We ran PET-OMAD-S (machine-learned potential) on In₂AlP₂As in P3m1 and found that its elastic stiffness c44 is 26.33 GPa, its isotropic Poisson ratio (VRH) is 0.298, its empirically estimated Vickers hardness is 4.600 GPa, its polycrystalline longitudinal sound velocity is 4.888 km s⁻¹, its polycrystalline transverse sound velocity is 2.620 km s⁻¹ and its θD from the mean sound velocity is 299.8 K.
When ZrTl2Ga in I4/mmm is calculated with PET-OMat-S (machine-learned potential), the elastic stiffness c44 is 41.57 GPa, the isotropic Poisson ratio (VRH) is 0.265, the polycrystalline longitudinal sound velocity is 3.410 km s⁻¹, the polycrystalline transverse sound velocity is 1.929 km s⁻¹ and the θD from the mean sound velocity is 226.5 K.
We ran SevenNet-l3i5 (machine-learned potential) on Ti₂Co₃Al in R3̄m and found that its elastic stiffness c44 is 45.09 GPa, its isotropic Poisson ratio (VRH) is 0.356, its polycrystalline longitudinal sound velocity is 6.463 km s⁻¹, its polycrystalline transverse sound velocity is 3.057 km s⁻¹ and its θD from the mean sound velocity is 437.1 K.
When Ca4Mn4P4CN3 in I4mm is calculated with SevenNet-l3i5 (machine-learned potential), the elastic stiffness c44 is 44.27 GPa, the isotropic Poisson ratio (VRH) is 0.274, the polycrystalline longitudinal sound velocity is 6.284 km s⁻¹, the polycrystalline transverse sound velocity is 3.506 km s⁻¹ and the θD from the mean sound velocity is 480.2 K.
When Sc2TiInO6 in R3 is calculated with MACE-MPA-0 (machine-learned potential), the elastic stiffness c44 is 62.18 GPa, the isotropic Poisson ratio (VRH) is 0.324, the polycrystalline longitudinal sound velocity is 7.028 km s⁻¹, the polycrystalline transverse sound velocity is 3.584 km s⁻¹ and the θD from the mean sound velocity is 523.1 K.
When CrS in P6₃/mmc is calculated with PET-OMat-S (machine-learned potential) (remark: not the ground state), the elastic stiffness c44 is 55.41 GPa, the isotropic Poisson ratio (VRH) is 0.217, the polycrystalline longitudinal sound velocity is 5.293 km s⁻¹, the polycrystalline transverse sound velocity is 3.182 km s⁻¹ and the θD from the mean sound velocity is 426.1 K.
When In₃Se₂S in P3m1 is calculated with PET-OMat-S+D3(BJ) (machine-learned potential), the elastic stiffness c44 is 7.47 GPa and the isotropic Poisson ratio (VRH) is 0.280.
We ran PET-OMat-S (machine-learned potential) on MnNi₇ in P6̄m2 and found that its elastic stiffness c44 is 61.29 GPa, its isotropic Poisson ratio (VRH) is 0.306, its polycrystalline longitudinal sound velocity is 5.704 km s⁻¹, its polycrystalline transverse sound velocity is 3.016 km s⁻¹ and its θD from the mean sound velocity is 450.5 K.
When Na₂SrBe₂F₈ in R3̄m is calculated with SevenNet-0+D3(BJ) (machine-learned potential), the elastic stiffness c44 is 11.40 GPa, the isotropic Poisson ratio (VRH) is 0.353, the polycrystalline longitudinal sound velocity is 4.804 km s⁻¹, the polycrystalline transverse sound velocity is 2.292 km s⁻¹ and the θD from the mean sound velocity is 338.9 K.
We ran PET-OMAD-S (machine-learned potential) on Ti₄PbC₃ in P6₃/mmc and found that its elastic stiffness c44 is 92.00 GPa, its isotropic Poisson ratio (VRH) is 0.232, its polycrystalline longitudinal sound velocity is 6.441 km s⁻¹, its polycrystalline transverse sound velocity is 3.804 km s⁻¹ and its θD from the mean sound velocity is 540.0 K.
When CoPd₇ in Fm3̄m is calculated with GGA-PBEsol, the elastic stiffness c44 is 100.0 GPa, the largest atomic spin magnetic moment is 2.164 μB, the isotropic Poisson ratio (VRH) is 0.345, the polycrystalline longitudinal sound velocity is 5.039 km s⁻¹, the polycrystalline transverse sound velocity is 2.449 km s⁻¹ and the θD from the mean sound velocity is 338.5 K.
When AlMnNi2C in P4/mmm is calculated with PET-OMat-S (machine-learned potential), the elastic stiffness c44 is 102.4 GPa, the isotropic Poisson ratio (VRH) is 0.292, the polycrystalline longitudinal sound velocity is 7.454 km s⁻¹, the polycrystalline transverse sound velocity is 4.040 km s⁻¹ and the θD from the mean sound velocity is 609.7 K.
When Fe6Mn3PdNi2 in P4/mmm is calculated with SevenNet-0 (machine-learned potential), the elastic stiffness c44 is 141.3 GPa, the isotropic Poisson ratio (VRH) is 0.338, the polycrystalline longitudinal sound velocity is 6.139 km s⁻¹, the polycrystalline transverse sound velocity is 3.039 km s⁻¹ and the θD from the mean sound velocity is 453.1 K.
When Zr₂Ir₃CuSi₄ in P4̄m2 is calculated with PET-OMat-S (machine-learned potential), the elastic stiffness c44 is 58.02 GPa, the isotropic Poisson ratio (VRH) is 0.389, the polycrystalline longitudinal sound velocity is 4.977 km s⁻¹, the polycrystalline transverse sound velocity is 2.122 km s⁻¹ and the θD from the mean sound velocity is 284.7 K.
We ran GGA-PBEsol on Li₂CdIn in F4̄3m and found that its elastic stiffness c44 is 44.55 GPa and its isotropic Poisson ratio (VRH) is 0.259.
We ran MACE-MPA-0 (machine-learned potential) on Ni₂CuAl₄ in R3m and found that its elastic stiffness c44 is 45.21 GPa, its isotropic Poisson ratio (VRH) is 0.342, its polycrystalline longitudinal sound velocity is 5.683 km s⁻¹, its polycrystalline transverse sound velocity is 2.783 km s⁻¹ and its θD from the mean sound velocity is 389.4 K.
We ran PET-OMat-S (machine-learned potential) on AuCu₂Ag in P4/mmm and found that its elastic stiffness c44 is 59.05 GPa, its isotropic Poisson ratio (VRH) is 0.380, its polycrystalline longitudinal sound velocity is 3.720 km s⁻¹, its polycrystalline transverse sound velocity is 1.636 km s⁻¹ and its θD from the mean sound velocity is 223.9 K.
When Ti₄FeCu₃ in P4/mmm is calculated with SevenNet-0 (machine-learned potential) (remark: doubtful: it relaxed to a cell whose proportions differ from the given one's by over 8%), the elastic stiffness c44 is 30.24 GPa, the isotropic Poisson ratio (VRH) is 0.408, the polycrystalline longitudinal sound velocity is 4.728 km s⁻¹, the polycrystalline transverse sound velocity is 1.859 km s⁻¹ and the θD from the mean sound velocity is 258.9 K.
When MnNiN2 in I-42d is calculated with PET-OMat-S (machine-learned potential), the elastic stiffness c44 is 49.48 GPa, the isotropic Poisson ratio (VRH) is 0.408, the polycrystalline longitudinal sound velocity is 6.979 km s⁻¹, the polycrystalline transverse sound velocity is 2.754 km s⁻¹ and the θD from the mean sound velocity is 432.4 K.
When CuCo4NiGa2 in R-3m is calculated with SevenNet-l3i5 (machine-learned potential), the elastic stiffness c44 is 45.35 GPa, the isotropic Poisson ratio (VRH) is 0.393, the polycrystalline longitudinal sound velocity is 5.135 km s⁻¹, the polycrystalline transverse sound velocity is 2.157 km s⁻¹ and the θD from the mean sound velocity is 321.0 K.
We ran MACE-MPA-0 (machine-learned potential) on Ir₅Pt in P4/mmm and found that its elastic stiffness c44 is 189.4 GPa, its isotropic Poisson ratio (VRH) is 0.300, its polycrystalline longitudinal sound velocity is 5.350 km s⁻¹, its polycrystalline transverse sound velocity is 2.861 km s⁻¹ and its θD from the mean sound velocity is 389.9 K.
We ran GGA-PBEsol on Na3CrF6 in P-31c and found that its elastic stiffness c44 is 17.53 GPa, its largest atomic spin magnetic moment is 2.342 μB, its isotropic Poisson ratio (VRH) is 0.303, its polycrystalline longitudinal sound velocity is 4.695 km s⁻¹, its polycrystalline transverse sound velocity is 2.497 km s⁻¹ and its θD from the mean sound velocity is 347.9 K.
When Hf₃C₂N in P3̄m1 is calculated with PET-OMat-S (machine-learned potential), the elastic stiffness c44 is 179.8 GPa, the isotropic Poisson ratio (VRH) is 0.207, the polycrystalline longitudinal sound velocity is 6.072 km s⁻¹, the polycrystalline transverse sound velocity is 3.689 km s⁻¹ and the θD from the mean sound velocity is 526.2 K.
We ran PET-OMAD-S (machine-learned potential) on Ga3B3As4Sb2 in P3m1 and found that its elastic stiffness c44 is 44.11 GPa, its isotropic Poisson ratio (VRH) is 0.250, its empirically estimated Vickers hardness is 7.562 GPa, its polycrystalline longitudinal sound velocity is 5.187 km s⁻¹, its polycrystalline transverse sound velocity is 2.995 km s⁻¹ and its θD from the mean sound velocity is 368.1 K.
As measured, RuAl (Pm-3m) has a Poisson's ratio of 0.28 (polycrystal, experimental column of Table 8). We ran optB88-vdW on B2 RuAl in Pm3̄m and found that its elastic stiffness c44 is 117.5 GPa, its isotropic Poisson ratio (VRH) is 0.279, its polycrystalline longitudinal sound velocity is 6.537 km s⁻¹, its polycrystalline transverse sound velocity is 3.620 km s⁻¹ and its θD from the mean sound velocity is 501.4 K.
When LaV2B2 in I4/mmm is calculated with PET-OMat-S (machine-learned potential), the elastic stiffness c44 is 55.26 GPa, the isotropic Poisson ratio (VRH) is 0.284, the polycrystalline longitudinal sound velocity is 4.978 km s⁻¹, the polycrystalline transverse sound velocity is 2.733 km s⁻¹ and the θD from the mean sound velocity is 365.4 K.
We ran PET-OMAD-S (machine-learned potential) on ZnCd₃Ta₂Pd₁₈ in I4mm and found that its elastic stiffness c44 is 83.07 GPa, its isotropic Poisson ratio (VRH) is 0.339, its polycrystalline longitudinal sound velocity is 4.575 km s⁻¹, its polycrystalline transverse sound velocity is 2.256 km s⁻¹ and its θD from the mean sound velocity is 305.0 K.
When LiAgPb₂Te₂F₂ in P4̄m2 is calculated with PET-MAD-S 1.6 (machine-learned potential), the elastic stiffness c44 is 8.63 GPa, the isotropic Poisson ratio (VRH) is 0.370, the polycrystalline longitudinal sound velocity is 2.922 km s⁻¹, the polycrystalline transverse sound velocity is 1.325 km s⁻¹ and the θD from the mean sound velocity is 157.6 K.
We ran PET-MAD-S 1.6 (machine-learned potential) on BeZnSn₂As₄ in I4̄ and found that its elastic stiffness c44 is 49.03 GPa, its isotropic Poisson ratio (VRH) is 0.243, its polycrystalline longitudinal sound velocity is 4.549 km s⁻¹, its polycrystalline transverse sound velocity is 2.649 km s⁻¹ and its θD from the mean sound velocity is 304.3 K.
When RbNaBa2P2 in P-4m2 is calculated with PET-OMat-S (machine-learned potential), the elastic stiffness c44 is 4.13 GPa, the isotropic Poisson ratio (VRH) is 0.360, the polycrystalline longitudinal sound velocity is 3.296 km s⁻¹, the polycrystalline transverse sound velocity is 1.540 km s⁻¹ and the θD from the mean sound velocity is 155.6 K.
We ran PET-MAD-S 1.6 (machine-learned potential) on Ba₂IrRhSb₂F₂ in P4̄m2 and found that its elastic stiffness c44 is 35.69 GPa, its isotropic Poisson ratio (VRH) is 0.316, its polycrystalline longitudinal sound velocity is 3.362 km s⁻¹, its polycrystalline transverse sound velocity is 1.743 km s⁻¹ and its θD from the mean sound velocity is 204.9 K.
We ran PET-OMat-S (machine-learned potential) on Sc₂PBi in P6₃/mmc and found that its elastic stiffness c44 is 50.53 GPa, its isotropic Poisson ratio (VRH) is 0.317, its polycrystalline longitudinal sound velocity is 4.329 km s⁻¹, its polycrystalline transverse sound velocity is 2.241 km s⁻¹ and its θD from the mean sound velocity is 264.4 K.